Calculated properties

PBEsol+U predicts that a substitutional oxygen impurity at the carbon site in 211 MAX phase Ti2AlC (substituted fraction x = 1/8) has a density of states within about 0.4 eV of the Fermi level of 0.396 states/eV per atom.
r²SCAN predicts that neutral interstitial hydrogen in HfZrCTe (P6_3mc, no. 186) (32 atoms per supercell) has a density of states within about 0.4 eV of the Fermi level of 0.267 states/eV per atom.
r²SCAN predicts that the (100) surface of Pd8AuSn2 (C2/m) (13.3 Å film) has a density of states within about 0.2 eV of the Fermi level of 0.475 states/eV per atom.
PBEsol gives the (110) surface of Pt5Ag4 (I4/mmm) (12.0 Å film) a surface energy of 1.58 J/m².
PBEsol predicts that a film, in (11-20) orientation, of Mn2FeCo (t ≈ 7 Å, outermost Mn atoms replaced with Ti) (remark: doubtful) has a mean distance to the nearest neighbour of 2.346 Å, a height between the outermost atoms of 6.669 Å and a distance from a replaced site to the nearest atom of the rest of the film of 2.300 Å.
PBEsol gives cadmoselite (CdSe) a volume of 28.2 Å³ per atom. In the lab, it shows a volume of 28.05 Å³/atom (diffraction).
LDA gives FeCo3Ga2 (P4/mmm, no. 123) a computed band gap of 0.00 eV.
r²SCAN predicts that a substitutional selenium impurity at the arsenic site in Li2ThAs2 (P-3m1, no. 164) (substituted fraction x = 1/18) (remark: doubtful) has a substitution energy of -0.67 eV.
HSE06 predicts that Br substituting for O (2-fold site) in MgV2O6 (C2/m) (1 in 36) has a net spin moment of the cell of 1 μB and a largest spin moment on one atom of 0.749 μB.
r²SCAN+SOC predicts that V2RhPt3 (Pmm2, no. 25) has a density of states within about 0.2 eV of the Fermi level of 0.770 states/eV per atom.
HSE12s predicts that a film, in (110) orientation, of Ca4Al2N (thickness: approx. 8 Å, indexing: ordered cell, substitution: Ba for outermost Ca) has a work function of 2.22 eV.
HSE06 gives CsGeBiBr6 (P312) (remark: doubtful: it includes the strain energy of another functional's geometry) a formation energy of -1.05 eV per atom.
AM05 predicts that Ca2PtSi (P2_1/m, no. 11) has a density of states within about 0.4 eV of the Fermi level of 0.543 states/eV per atom.
WC predicts that neutral antisite aluminum on the scandium sublattice in ScMn2Al5 (I4/mmm, no. 139) (32-atom cell, μi = μi(pure element)) (remark: doubtful: it includes the strain energy of another functional's geometry) has a formation energy of 2.62 eV.
r²SCAN predicts that a film, in (11-20) orientation, of GdCuO2 (thickness ≈ 7 Å, indices referred to the ordered cell) has an electron affinity of 1.68 eV.
PBE0 predicts that a substitutional zinc impurity at the magnesium site in CaMgGa2 (Fm-3m, no. 225) (substituted fraction x = 1/8) has a computed widest gap near the Fermi level of 0.464 eV and a computed gap between filled and empty levels of 0.464 eV.
PBEsol gives Sn substituting for Al (site 3 of 3) in Ag4Al3 (I4mm) (1 in 15) a density of states within about 0.4 eV of the Fermi level of 0.349 states/eV per atom.
PBEsol predicts that Sc3CuZnCd2Si2 (Amm2, no. 38) has a volume of 17.4 Å³ per atom.
LDA gives neutral antisite zirconium on the bismuth sublattice in Zr6GaBi2 (P-62m, no. 189) (27-atom cell, μi = μi(pure element)) (remark: doubtful: it includes the strain energy of another functional's geometry) a formation energy of 3.01 eV.
r²SCAN gives Sc2S (P6_3mc, no. 186) a density of states within about 0.4 eV of the Fermi level of 0.917 states/eV per atom.
PBEsol predicts that TaIr2Cu (I4/mmm, no. 139) has an elastic Debye temperature of 346.6 K.
PBEsol gives a substitutional silver impurity at the indium site in Y3Rh3In2 (P6_3/mcm, no. 193) (substituted fraction x = 1/8) a density of states within about 0.4 eV of the Fermi level of 0.663 states/eV per atom.
r²SCAN gives the (001) surface of Sc3Rh (Pnma) (9.0 Å film) a work function of 2.85 eV.
MACE-MPA-0 (machine-learned potential) gives WRu2Ir (Cmcm, no. 63) a bulk modulus of 387 GPa.
HSE06 predicts that PtNiSi (P4/nmm, no. 129) (remark: doubtful: it includes the strain energy of another functional's geometry) has a formation energy of -0.77 eV per atom.
LDA gives a 2D sheet of ZrSe2Cl2 (C2/m, no. 12) (1L) an ionization potential of 6.09 eV.
vdW-DF2 gives In2AlGa5P6Sb2 (Cm, no. 8) (remark: doubtful: it includes the strain energy of another functional's geometry) an energy of mixing from InGa3P3Sb and InAl3P3Sb in the P3m1 structure of 10.40 meV/atom.
r²SCAN predicts that a substitutional lithium impurity at the nickel site in Zr4FeNi (I422, no. 97) (substituted fraction x = 1/4) has a substitution energy of 2.20 eV.
AM05 gives Li4SO3H4 (Pm, no. 6) a formation energy of -1.35 eV per atom.
r²SCAN predicts that Sc2Pd3Al (P-3m1, no. 164) has a volume of 16.6 Å³ per atom.
r²SCAN predicts that the (101) surface plane of ScTa2Ga4 (I4/mmm, no. 139) (slab thickness = 4.2 Å) has a density of states within about 0.2 eV of the Fermi level of 0.822 states/eV per atom.
r²SCAN predicts that a film, in (110) orientation, of TiMoGe4 (thickness ≈ 8 Å, indices referred to the ordered cell) has an ionization potential of 4.28 eV.